Calculated properties

Formula & Space group & Functional & Compression modulus [GPa] & observed \\
\hline
ZnInGaS$_4$ & P2$_1$/m, monoclinic & r2SCAN+rVV10 & 48 & - \\
V$_2$Os$_2$H$_3$ & Pbam, orthorhombic & r²SCAN & 297 & - \\
CoRhBi$_2$ & Pmm2, orthorhombic & r2SCAN+rVV10 & 53 & - \\
V$_{10}$Si$_3$O$_{16}$ & R$\bar{3}$m, rhombohedral & r2SCAN+U & 187 & - \\
CsFeTi$_2$O$_6$ & Immm, orthorhombic & r2SCAN+U+rVV10 & 80 & - \\
NbMn$_3$Ir$_5$ & R3, rhombohedral & r²SCAN & 231 & - \\
Fe$_3$Si & Pm$\bar{3}$n, cubic & r²SCAN & 178 & - \\
TaVO$_4$F$_2$ & P1, triclinic & r²SCAN & 21 & - \\
NbCoPd4 & Amm2 & r²SCAN & 192 & - \\
Ba$_3$LaMo$_3$O$_{12}$ & P$\bar{1}$, triclinic & r2SCAN+U & 115 & - \\
Fe$_3$Co$_3$Ga$_2$ & Amm2, orthorhombic & r²SCAN & 166 & - \\
CuBeAlWN$_4$ & I$\bar{4}$, tetragonal & r²SCAN & 194 & - \\
TaOs$_3$ & Pm$\bar{3}$m, cubic & r²SCAN & 358 & - \\
Mg$_2$Fe$_2$Tc$_2$O$_9$ & P$\bar{3}$c1, trigonal & r²SCAN & 193 & - \\
ScHfPt$_6$ & R$\bar{3}$m, rhombohedral & r²SCAN & 232 & - \\
Mg$_3$VO$_4$ & Cmmm, orthorhombic & r²SCAN & 172 & - \\
GeTcO$_4$ & I4$_1$md, tetragonal & r²SCAN & 246 & - \\
CoAs & Pnma, orthorhombic & r²SCAN & 162 & bulk modulus 123 GPa (MnP-type orthorhombic, high-pressure diffraction) \\
Li2NiFe2O5 & C2/c & r2SCAN+U & 158 & - \\
Sn$_3$Te$_2$S$_{10}$ & C2/m, monoclinic & r2SCAN+rVV10 & 33 & - \\
Sr$_5$Fe$_3$F$_{19}$ & Cc, monoclinic & r2SCAN+U & 59 & - \\
ZrTiMn4 & R3m & r²SCAN & 73 & - \\
Mg$_7$Mn$_5$V$_4$O$_{16}$ & P$\bar{4}$m2, tetragonal & r2SCAN+U & 170 & - \\
K$_4$W$_2$OCl$_{10}$ & I4/mmm, tetragonal & r2SCAN+U+rVV10 & 20 & - \\
LuFeO$_3$ & R3c, rhombohedral & r2SCAN+U & 165 & - \\
HTB-FeF3 & Cmcm & r²SCAN & 28 & FeF3 (R-3c): bulk modulus 12 GPa (powder, high-pressure energy-dispersive X-ray diffraction) \\
Li$_2$V(PO$_4$)F$_2$ & P2$_1$/m, monoclinic & r2SCAN+U & 70 & - \\
Cu$_2$GaAl$_3$P$_2$Se$_4$ & C2, monoclinic & r2SCAN+rVV10 & 80 & - \\
Ni$_4$Pd$_5$Cu & P4/mmm, tetragonal & LDA & 229 & - \\
Cr$_2$SiO$_4$ & Fddd, orthorhombic & r2SCAN+U & 117 & bulk modulus 95 GPa \\
BaMn$_2$BiAs & I4mm, tetragonal & r²SCAN & 43 & - \\
Ti$_5$Mn$_4$ & P$\bar{3}$1m, trigonal & r²SCAN & 50 & - \\